Computed values

ScHf2Rh4Zn (R-3m); AM05; density of states N(E) averaged over approximately EF ± 0.4 eV 0.564 states/eV per atom
(1 0 0) ScZrSi surface (P4/nmm), thickness t = 12.0 Å; SOGGA (remark: doubtful: it includes the strain energy of another functional's geometry); surface energy σ 1.76 J/m2
PdAu14In (Amm2), neutral Au vacancy (site 4 of 7), 32-atom cell, μi = μi(pure element); r2SCAN+D3(BJ)-ATM+SOC (remark: doubtful: it includes the strain energy of another functional's geometry); E_form 0.52 eV
Sc4Ru2ZnGa (R-3m), Sn substituting for Zn, 1 in 4; HSE06; density of states N(E) averaged over approximately EF ± 0.4 eV 0.417 states/eV per atom
BaNiZnAs2 (I-4m2); SevenNet-l3i5 (machine-learned potential); volume 21.4 Å^3/atom
(1 0 0) BeCd4Te5 surface (Imm2), thickness t = 8.9 Å; PBEsol; valence band maximum below the vacuum level 5.32 eV
Sn4Ge2S3Te3 (Pm); HISS; theoretical widest gap in the density of states around EF 0.504 eV; theoretical E_gap (HOMO-LUMO) 0.504 eV
(1 1 0) MgAg8In2 surface (C2/m), thickness t = 8.1 Å; r2SCAN; surface energy σ 0.99 J/m2
Cu2ZnSiSSe3 (P1), neutral Cu on the Se site (site 2 of 2), simulation box of 40 atoms; PBEsol (remark: doubtful); theoretical widest gap in the density of states around EF 0.419 eV
(1 1 0) iron tetranitride surface (P-1), thickness t = 7.1 Å; PBEsol; surface energy σ 1.91 J/m2
Rb2Li4Ac2Bi3Sb (Cm); PBEsol; directionally averaged hole effective mass (harmonic mean) 0.206 m_e; Hill shear modulus 18.12 GPa; E_VRH 43.11 GPa; largest normal-mode wavenumber at the simulation cell's Brillouin-zone center 343.7 cm^-1; energy relative to the composition-weighted average of RbLi2AcBi2 and RbLi2AcSb2 in their P-3m1 forms 0.720 meV per atom; Poisson's ratio (Hill) 0.189
(1 0 0) MgZn2SSe2 surface (I-4m2), thickness t = 6.0 Å; HSE06; nearest-neighbor distance averaged over all atoms 2.393 Å; extent of the slab's atomic coordinates along the surface normal 4.368 Å; closest atom–atom distance 2.300 Å
ScSiSe3, Ge atom occupying a Si lattice site in a sheet, 1/8 substitution; PBEsol; electron affinity 4.94 eV
(1 0 0) YZrBi surface (I4/mmm), thickness t = 4.3 Å; HSE03+SOC; workfunction 3.54 eV
Ba2AuSb (P4/mmm), Sr atom occupying a Ba lattice site, 1/16 substitution; PET-OMAD-S (machine-learned potential); substitutional energy -0.01 eV
(1 1 0) Y2CoAl surface (P4/mmm), thickness t = 4.8 Å; r2SCAN; workfunction 3.12 eV
Rh2CoAl3 (P4/mmm); vdW-DF2; density of states N(E) averaged over approximately EF ± 0.2 eV 0.297 states/eV per atom; spin polarization near the Fermi level 20.09 %; largest single-site spin moment (m_max) 0.324 μ_B
(0 1 0) Ca5LaN4 surface (C2/m), thickness t = 5.4 Å; r2SCAN; workfunction 2.29 eV
MoCo3Si4 (R3); SG4; density of states N(E) averaged over approximately EF ± 0.4 eV 0.751 states/eV per atom
(0 1 0) titanium monotelluride surface (Pnma), thickness t = 11.0 Å; r2SCAN; workfunction 4.05 eV
(10-10) TiRhP surface (P-62m), thickness t = 16.2 Å; r2SCAN (remark: doubtful: it includes the strain energy of another functional's geometry); surface energy σ 2.37 J/m2
(0 0 1) WAg surface (Cmme), thickness t = 9.3 Å; r2SCAN; surface energy σ 1.12 J/m2
Nb3WMo2 (Cmmm), neutral Nb vacancy (next to 6 Mo and 2 Nb), simulation box of 24 atoms; r2SCAN; average displacement of first-nearest-neighbor atoms away from the defect site -0.039 Å; greatest distance moved by any host atom 0.083 Å
VZn8 (I4/mmm); vdW-DF2; density of states N(E) averaged over approximately EF ± 0.4 eV 0.489 states/eV per atom; spin polarization near the Fermi level 17.93 %; largest single-site spin moment (m_max) 1.356 μ_B
FeIr4ZnGa2 (P4/mmm); PBEsol+DMFT; largest screened d-shell local moment in the paramagnetic phase 2.920 μ_B; largest unscreened (instantaneous) d-shell local moment 3.063 μ_B
La2Si2O7 (P43212); r2SCAN; volume 13.9 Å^3/atom [lab value: La2Si2O7 (P-1): volume 13.17 Å³/atom (diffraction)]
Co8Ga (I4/mmm); HSE06; density of states N(E) averaged over approximately EF ± 0.2 eV 0.391 states/eV per atom; spin polarization near the Fermi level -43.93 %; largest single-site spin moment (m_max) 1.880 μ_B
(1 1 0) LaZnAl surface (C2/m), thickness t = 11.8 Å; BLYP; density of states N(E) averaged over approximately EF ± 0.2 eV 0.696 states/eV per atom
NbAu2 (P6/mmm), (10-10) surface, 4.0 Å film; LDA; workfunction 5.70 eV
Rh2NiZn3 (P-3m1); PBEsol; K0 192 GPa
(1 1 0) MgPtAgGa surface (F-43m), thickness t = 6.7 Å; PET-OMAD-S (machine-learned potential); surface energy σ 0.89 J/m2
(0 1 0) V4Cr3 surface (Cm), thickness t = 4.3 Å; r2SCAN+rVV10; surface energy σ 3.60 J/m2